Calculated properties

| Formula | Symmetry | Case | experimental value | Functional | Remark | Result |
|---|---|---|---|---|---|---|
| NbVCr4 | F-43m | 1 + 1 superlattice | - | DFT-r2SCAN | doubtful: two programs disagree under PBEsol | index of refraction at 589 nm 4.951; Im(ñ) at 589 nm 4.935 |
| Al2 Cu1 Li1 S2 Se2 | P-4, no. 81 | 2:2 superlattice | - | DFT-PBEsol | doubtful | harmonic average of the effective mass of holes over crystal directions 1.133 mₑ |
| intermetallic Ti3In | Pmmn, no. 59 | - | - | DFT-r2SCAN | - | average volume per atom 18.0 Å³ per atom |
| spinel TiS2 | - | - | TiS2 (C2/m): volume 39.12 Å³/atom (diffraction) | PET-OMat-S (machine-learned potential) | - | average volume per atom 19.8 Å³ per atom |
| MgCu2SnSe4 | P-42m | - | - | SCAN+rVV10 | doubtful: it includes the strain energy of another functional's geometry | E_form -0.55 eV atom⁻¹ |
| F1 Pb1 Sb1 Zn1 | P4/nmm, no. 129 | - | - | vdW-DF-C09 | - | density of states within about 0.4 eV of the Fermi energy 0.162 states/eV per atom |
| Zr2ZnN (zirconium zinc nitride) | Cmcm, no. 63 | - | - | DFT-HSE06 | - | density of states within about 0.4 eV of the Fermi energy 0.356 states/eV per atom |
| KBiSTe | P21/m | - | - | DFT-HSE06 | doubtful: it includes the strain energy of another functional's geometry | E_form -0.72 eV atom⁻¹ |